Simulation summary

Li2CuCoO4 (P2/m)
functional: DFT (r2SCAN)
magnetic moment: 0.00 μB/atom

IrPt2 (P-3m1), neutral Ir vacancy
functional: r²SCAN with the RPA's correction
energy of a vacancy of Ir with the RPA's correction: 1.07 eV

orthorhombic SrNbO3 (121)
functional: DFT (r2SCAN)
surface energy: 1.47 J/m2

Li2Mn(CO3)2 (Fdd2), ion: Cu, by: interstitial, directions: 1
functional: a learned potential (on structures that it relaxed and DFT didn't)
migration barrier for interstitial Cu along the easiest path, by a learned potential: 0.441 eV

CsGe26Te27 (Fm-3m), no spin
functional: HSEsol
density: 6.36 g/cm³

Fe6Ge2Si (P-62m)
functional: DFT (r2SCAN)
magnetic moment: 1.46 μB/atom

KP3O8 (Pnma)
functional: hybrid DFT (HSE06)
calculated least direct gap: 7.12 eV

Er3InS6 (Pnnm)
functional: hybrid DFT (HSE06)
remark: 4f levels left out
calculated least direct gap: 1.83 eV
calculated band gap with spin-orbit coupling: 1.81 eV

orthorhombic BiNbO4
functional: an optimally tuned hybrid with spin-orbit coupling
calculated band gap: 4.39 eV
measured: optical gap 3.08 eV (at an unstated temperature, by diffuse reflectance, on a polycrystal)

Rb24La7YSb16O48 (P-3m1)
functional: DFT (r2SCAN)
volume: 21.3 Å³/atom

anti-ThCr2Si2-type Gd2BiO2 (101)
functional: DFT (r2SCAN)
surface energy: 0.83 J/m2

Hf7SnO16 (P1)
functional: DFT (r2SCAN)
calculated band gap: 4.11 eV

Ta2Nb3C4 (C2/m), (001) surface
functional: DFT (r2SCAN)
work function: 3.63 eV

MnAl2O4 spinel, neutral missing aluminum atom, Al-rich
functional: DFT (r2SCAN)
formation energy: 7.79 eV

In4Sn3O12 (P-1), zinc interstitial
functional: the study of a defect (r²SCAN, against HSE06's band edges)
defect's formation energy in mid-gap, under the growth that favours it: -1.31 eV
interstitial's formation energy in mid-gap, from its element: -1.78 eV

In4Se (I4/m)
functional: r²SCAN+rVV10
density: 7.03 g/cm³
energy above competing phases: 115 meV/atom
cohesive energy: 2.80 eV/atom
states at Fermi level: 0.38 per eV per atom

MnSb3 (Im-3)
functional: DFT (r2SCAN)
magnetic moment: 0.50 μB/atom

Sc3Zn3O (Fd-3m)
functional: DFT (r2SCAN)
magnetic moment: 0.00 μB/atom

rock-salt MgSe (Fm-3m)
functional: r²SCAN+rVV10
bulk modulus: 68 GPa
measured: bulk modulus 62.8 GPa (powder, energy-dispersive X-ray diffraction under pressure)

Co4GeB (Pnma)
functional: DFT (r2SCAN)
volume: 10.3 Å³/atom

Sr2CoSi2O7 (P-421m)
functional: DFT (r2SCAN)
elongation of the equilibrium shape: 1
flatness of the equilibrium shape: 1.29
share of the equilibrium shape on its main form of face: 38 %
mean surface energy of the equilibrium shape: 1.08 J/m²
formation energy of a 5 nm particle: -2.799 eV per atom
sphericity of the equilibrium shape: 0.94

CdSiAsP (011) (I212121)
functional: r²SCAN+rVV10
surface energy: 0.91 J/m2

ZrTiPd (Amm2)
functional: r²SCAN+rVV10
remark: the magnetic order is undecided
largest atomic moment: 0.36 μB
magnetisation: 0.05 T
size of the spin polarisation at Fermi level: 2 %
lead of parallel spins over the best other order: 1 meV per magnetic atom

CoFe8Ga7Te8O48 (P312)
functional: hybrid DFT (HSE06)
formation energy: -1.38 eV/atom

ZnBe2Te3 (33-1) (Cc)
functional: DFT (r2SCAN)
surface energy: 0.39 J/m2

LiZn3Ga (Cmcm)
functional: r²SCAN+rVV10
shear modulus: 47 GPa
Young's modulus: 115 GPa

PrRu4Sb12 (Im-3)
functional: DFT (r2SCAN)
remark: 4f levels left out
calculated band gap: 0.00 eV
measured: band gap 0 eV (filled skutterudite, a metal, no gap)

V5Ge3 (100) (I4/mcm)
functional: DFT (r2SCAN)
surface energy: 2.06 J/m2

CdAsO2Cl (P21/m)
functional: r²SCAN+rVV10, averaged at 300 K
mean hole mass: 1.86 mₑ

Zr2V2C3 (C2/m)
functional: DFT (r2SCAN)
bulk modulus: 208 GPa

KLi3SiO4 (I4/m)
functional: DFT (r2SCAN)
calculated band gap: 5.68 eV

Y2GaSn (P21/m)
functional: DFT-PBEsol
volume: 24.9 Å³/atom